Simulation summary

| compound | symmetry | method | remark | volume [Å³/atom] | measured |
|---|---|---|---|---|---|
| ordered Zr0.5Ti0.5O2 | No. 5 | rigid-ion Morse (force field) | doubtful | 12.9 | - |
| FeCo | P-6m2 | PBEsol | - | 9.8 | FeCo (Pm-3m): volume = 11.66 Å³/atom (diffraction) |
| TiO2 | No. 62 | PBE | - | 17.1 | TiO2 (P42/mnm): volume = 10.39 Å³/atom (diffraction) |
| MoWTaAs2P | No. 8 | PBE | - | 16.3 | - |
| In2AlGaSe2Te2 | Pm | PET-OMat-S+D3(BJ) (machine-learned potential) | - | 29.6 | - |
| rhombohedral TiBaO3 | - | PBE | - | 13.5 | volume = 12.84 Å³/atom (diffraction) |
| ordered Ta0.5Nb0.5C | No. 123 | r²SCAN+D3(BJ) | - | 11.1 | - |
| RbCsO | No. 216 | MACE-MPA-0 (machine-learned potential) | - | 29.2 | - |
| orthorhombic tridymite (SiO2) | No. 20 | SevenNet-0 (machine-learned potential) | - | 15.7 | volume = 15.08 Å³/atom (diffraction) |
| InTlGeCl3I3 | No. 160 | LDA | - | 29.5 | - |
| ordered PbHf0.5Ti0.5O3 | No. 99 | PBEsol | - | 13.2 | - |
| BiGaO3 | R32 | MACE-MPA-0+D3(BJ) (machine-learned potential) | - | 13.1 | - |